Computed values

- monoclinic AsP₂Y₄ (space group C2/c, no. 15): PBE average volume per atom 25.8 Å3/atom
- rhombohedral cesium barium uranium oxide Cs₄BaU₃O₁₂ (space group R-3m, no. 166): r2SCAN formation energy from the elements -2.95 eV/atom
- trigonal thallium platinum selenide TlPt₂Se₃ (space group P-3m1, no. 164): vdW-DF-cx net spin moment 0.00 Bohr magnetons per atom
- monoclinic BiCdIO₂ (space group C2/m, no. 12): HSE06 calculated smallest valence-to-conduction band separation at the same k-point 3.51 eV [measured: BiCdIO2 (alloy, I4/mmm): band gap = 2.52 eV (nanostructure, optical absorption edge)]
- orthorhombic barium platinum telluride BaPtTe₂ (space group Cmcm, no. 63): r2SCAN+rVV10 average volume per atom 33.3 Å3/atom
- tetragonal potassium tetrafluorocuprate(II) (space group I4/mmm, no. 139): r2SCAN+rVV10 D_calc 3.45 g/cm^3, energy relative to competing phases 14 meV per atom, E_coh 3.94 eV/atom [measured: density = 3.29 g/cm³]
- monoclinic potassium nickel oxide K₃NiO₃ (space group C2/m, no. 12): r2SCAN+rVV10 calculated energy band gap 1.07 eV
- trigonal BiEuGeO₆ (space group P312, no. 149): r2SCAN+rVV10 net spin moment 0.67 Bohr magnetons per atom
- NaCl-type zirconium monophosphide, nonmagnetic calculation: r2SCAN D_calc 5.48 g/cm^3, E_coh 6.05 eV/atom, density of states at the Fermi level 0.45 per eV per atom [measured: ZrP (α, Fm-3m): density = 5.43 g/cm³ (X-ray)]
- cubic ordered K₀.₈₇₅Li₀.₁₂₅Si (space group Pa-3, no. 205): r2SCAN calculated energy band gap 2.07 eV
- Au(AsF6)F2 (space group P-1): r2SCAN+D4 net spin moment 0.00 Bohr magnetons per atom
- KNiCoTe2 (space group I-4m2): r2SCAN+rVV10 formation energy from the elements -0.40 eV/atom